At the HSE06 level, Ga2AlN3 in Cmc2_1, no. 36 shows a theoretical band gap of 4.06 eV. Experimentally, Ga2AlN3 (alloy, P63mc) has a band gap of 4.09 eV (film, photoluminescence peak). At the r²SCAN level, Dy5Tl3 in I4/mcm shows an average vacancy-set energy of 1.55 eV. At the r²SCAN level, a (010)-oriented surface of AgGa in Pmmn, no. 59 shows a r2SCAN E_ads(H2O, molecular) of -0.15 eV. According to r²SCAN, the (100) surface of MnGa4 in Im-3m has a γ_surf of 1.52 J/m2. At the r²SCAN level, CrMnSb2 in P-3m1, no. 164 shows a theoretical band gap of 0.00 eV. At the r²SCAN level, LaNbO3(TeO3) in P-1, no. 2 shows a bulk elastic modulus of 92 GPa. According to r²SCAN, a (011)-oriented surface of Na2Ga2GeS6 in Fdd2, no. 43 has a γ_surf of 0.43 J/m2. According to r²SCAN, Rb2MgH4 in Pnma has a theoretical density of 2.31 g/cm3, an energy above the convex hull of competing phases of 26 meV per atom and a cohesive energy of 2.09 eV atom⁻¹.